DFT results

Calculations on Pb2SnTiO6 in P4mm with GGA-PBEsol yield a cell length a of 5.614 angstrom and a cell parameter along the c axis of 4.175 angstrom.
With GGA-PBEsol, we obtain for Co2FeAl in Fm-3m a cell length a of 5.626 angstrom. In the lab, it shows a = 5.73 Å (polycrystal, X-ray diffraction).
Calculations on P substituting for Se in Sn2S3Se in Imm2 (1 in 4) with GGA-PBE yield a cell length a of 7.333 angstrom, a lattice constant b of 7.658 angstrom, a cell parameter along the c axis of 10.75 angstrom, an average nearest-neighbor distance at the 3-coordinate dopant site of 2.622 angstrom and a change in cell volume per atom of -0.861 %.
With PBE+D3(BJ), we obtain for Zn on the Al site (site 3 of 3) in InAlSe2 in Cm (16.7% Zn-doped) a cell length a of 11.85 angstrom, a lattice constant b of 3.901 angstrom, a cell parameter along the c axis of 12.43 angstrom, an average nearest-neighbor distance at the 4-coordinate dopant site of 2.701 angstrom and a change in cell volume per atom of -5.890 %.
With GGA-PBE, we obtain for NiAg in R-3m a cell length a of 2.741 angstrom and a cell parameter along the c axis of 13.20 angstrom.
Calculations on As on the O site (site 4 of 4) in HfZr2TiO8 in P2 (12.5% As-doped) with GGA-PBEsol yield a cell length a of 6.253 angstrom, a lattice constant b of 5.340 angstrom, a cell parameter along the c axis of 6.235 angstrom, an average nearest-neighbor distance at the 3-coordinate dopant site of 2.566 angstrom and a change in cell volume per atom of 7.286 %.
Calculations on Mo on the vanadium site in V2N3 in P-3m1 (1 out of 14) with GGA-PBEsol yield a cell length a of 2.786 angstrom, a cell parameter along the c axis of 6.232 angstrom, an average nearest-neighbor distance at the 6-coordinate dopant site of 2.058 angstrom and a change in cell volume per atom of 1.008 %.
Calculations on Cu on the Ni site in NiCoSi4 in R-3m (1 out of 4) with GGA-PBE yield a cell length a of 3.820 angstrom, a cell parameter along the c axis of 18.76 angstrom, an average nearest-neighbor distance at the 8-coordinate dopant site of 2.406 angstrom and a change in cell volume per atom of 1.370 %.
Calculations on RhPt in R-3m with GGA-PBEsol yield a cell length a of 2.725 angstrom and a cell parameter along the c axis of 13.31 angstrom.
Calculations on HfSi in P63/mmc with GGA-PBE yield a cell length a of 3.743 angstrom, a cell parameter along the c axis of 6.656 angstrom, a ρ of 8.494 g/cm3, an average nearest-neighbour interatomic distance of 2.728 angstrom and a closest atom–atom distance of 2.728 angstrom. In the lab, HfSi (FeB type, Pnma) shows a density of 10.27 g/cm³.
With r²SCAN, we obtain for RbZn4As3 in P4/mmm a cell length a of 4.153 angstrom and a cell parameter along the c axis of 10.42 angstrom. Experimentally, it has a = 4.171, c = 10.355 Å (200 K, diffraction).
With GGA-PBEsol, we obtain for Li substituting for Zn (next to 6 Ge, 4 Ti and 2 Zn) in Zn3Ti2Ge3 in C2/m (1 in 9) a cell length a of 9.335 angstrom, a lattice constant b of 3.713 angstrom, a cell parameter along the c axis of 7.481 angstrom, an average nearest-neighbor distance at the 12-coordinate dopant site of 2.774 angstrom and a change in cell volume per atom of -0.184 %.
Calculations on ZnSnO3 in R32 with GGA-PBEsol yield a cell length a of 5.277 angstrom and a cell parameter along the c axis of 14.22 angstrom.
Calculations on Mg on the In site in AgInPCl in Cm (+4.5% biaxial strain in the (10-10) plane (indexed on the ordered cell), 11.1% Mg doping) with GGA-PBE yield a cell length a of 7.004 angstrom, a lattice constant b of 4.401 angstrom, a cell parameter along the c axis of 7.404 angstrom, an average nearest-neighbor distance at the 4-coordinate dopant site of 2.532 angstrom and a change in cell volume per atom of -2.156 %.
With GGA-PBEsol, we obtain for SnSb in I-4m2 a cell length a of 5.945 angstrom, a cell parameter along the c axis of 3.133 angstrom, a ρ of 7.213 g/cm3, an average nearest-neighbour interatomic distance of 3.074 angstrom and a closest atom–atom distance of 3.074 angstrom. Experiment gives SnSb (phase not stated) a density of 6.94 g/cm³.
With GGA-PBEsol, we obtain for auricupride (AuCu3) a cell length a of 3.711 angstrom, a ρ of 12.59 g/cm3, an average nearest-neighbour interatomic distance of 2.624 angstrom and a closest atom–atom distance of 2.624 angstrom. As measured, it has a = 3.753 Å (auricupride, synthetic).